DFT results

HfO8SiTi2 (Cmm2), under 3 GPa pressure / DFT-PBEsol (remark: without LO-TO splitting) / top zone-centre optical mode: 840 cm⁻¹
KLaO2 (R-3m) / DFT-PBEsol (remark: without LO-TO splitting) / top zone-centre optical mode: 413 cm⁻¹
AsBaN4P (Cc) / DFT-PBEsol (remark: without LO-TO splitting) / top zone-centre optical mode: 991 cm⁻¹
Sc2FeCuCo4C2 (I4/mmm), at 2 GPa / DFT-r2SCAN (remark: without LO-TO splitting) / top zone-centre optical mode: 716 cm⁻¹
FeSc (Pm-3m) / PET-OMat-S (machine-learned potential) (remark: without LO-TO splitting) / top zone-centre optical mode: 240 cm⁻¹
W5Ag (Cmmm), -1% biaxial strain in the (001) plane / DFT-PBEsol (remark: without LO-TO splitting) / top zone-centre optical mode: 206 cm⁻¹
AgZn2GaSe4 (I-42m), +2.4% uniaxial strain along [110], other dimensions held / DFT-PBEsol (remark: without LO-TO splitting) / top zone-centre optical mode: 238 cm⁻¹
OsY (P63/mmc) / DFT-r2SCAN (remark: without LO-TO splitting) / top zone-centre optical mode: 267 cm⁻¹
AlNaSe4Si (I-4) / PET-OMat-S (machine-learned potential) (remark: without LO-TO splitting) / top zone-centre optical mode: 402 cm⁻¹
In2O3 (P63/mmc), under 4 GPa pressure / DFT-PBEsol (remark: without LO-TO splitting) / top zone-centre optical mode: 621 cm⁻¹ [measured: In2O3 (Ia-3): highest zone-centre phonon = 636 cm⁻¹ (at 10 K, by Raman spectroscopy, on a single crystal)]
HfO2Sc2 (Immm) / DFT-HSE06 (remark: without LO-TO splitting) / top zone-centre optical mode: 514 cm⁻¹
NbW4Mo (C2/m), at 2 GPa / DFT-HSE06 (remark: without LO-TO splitting) / top zone-centre optical mode: 283 cm⁻¹
AgF2K (P63/mmc), -3% (11-20) biaxial strain / DFT-r2SCAN (remark: without LO-TO splitting) / top zone-centre optical mode: 358 cm⁻¹
WSi (P4/nmm), +2% uniaxial strain along [100], other dimensions held / DFT-PBEsol (remark: without LO-TO splitting) / top zone-centre optical mode: 373 cm⁻¹
Li3O4Ta (I-42m) / DFT-HSE06 (remark: without LO-TO splitting) / top zone-centre optical mode: 854 cm⁻¹
PdO2 (P-3m1) / vdW-DF3-opt1 (remark: without LO-TO splitting) / top zone-centre optical mode: 572 cm⁻¹
ordered GaAs0.25P0.25Sb0.5 (I-4), [100] axis strained uniaxially by +1.5% / DFT-HSE06 (remark: without LO-TO splitting) / top zone-centre optical mode: 342 cm⁻¹
Ga3AsSb2 (Pmm2) / DFT-r2SCAN (remark: without LO-TO splitting) / top zone-centre optical mode: 246 cm⁻¹
TiPtSi (Pnma) / PET-OMAD-S (machine-learned potential) (remark: without LO-TO splitting) / top zone-centre optical mode: 435 cm⁻¹
Ru2AlSi (Fm-3m), +1% uniaxial strain along [110] / DFT-HSE06 (remark: without LO-TO splitting) / top zone-centre optical mode: 366 cm⁻¹
ordered Mg0.2Zn0.8Te (I-4m2) / vdW-DF2 (remark: without LO-TO splitting) / top zone-centre optical mode: 267 cm⁻¹
FeGeIrRh (F-43m) / DFT-PBEsol (remark: without LO-TO splitting) / top zone-centre optical mode: 216 cm⁻¹
δ-NbNi3, +0.8% (010) biaxial strain / DFT-r2SCAN (remark: without LO-TO splitting) / top zone-centre optical mode: 264 cm⁻¹
SiTiZn2 (P4/mmm), (001) plane strained biaxially by +2%, remaining dimensions unchanged / DFT-HSE06 (remark: without LO-TO splitting) / top zone-centre optical mode: 299 cm⁻¹
B2 InRh, -3% (001) biaxial strain / HSE03 (remark: without LO-TO splitting) / top zone-centre optical mode: 184 cm⁻¹
CdZnIn4O8 (R3m) / DFT-r2SCAN (remark: without LO-TO splitting) / top zone-centre optical mode: 634 cm⁻¹
AlBiGaSb (Cc) / DFT-r2SCAN (remark: without LO-TO splitting) / top zone-centre optical mode: 309 cm⁻¹
ordered PtSi0.75Ge0.25 (Pm), [001] axis strained uniaxially by -3% / DFT-PBEsol (remark: without LO-TO splitting) / top zone-centre optical mode: 403 cm⁻¹
GaIrMn (I4mm) / DFT-PBEsol (remark: not the ground state; without LO-TO splitting) / top zone-centre optical mode: 286 cm⁻¹
BaO8Ta2Ti (P-3m1) / PET-OMAD-S (machine-learned potential) (remark: without LO-TO splitting) / top zone-centre optical mode: 962 cm⁻¹
Zn4SeSPo2 (I-4) / DFT-PBEsol (remark: without LO-TO splitting) / top zone-centre optical mode: 286 cm⁻¹
B2O3S3SnZr (P1), with the lattice vectors of PbB2ZrS3O3 / DFT-r2SCAN (remark: without LO-TO splitting) / top zone-centre optical mode: 1296 cm⁻¹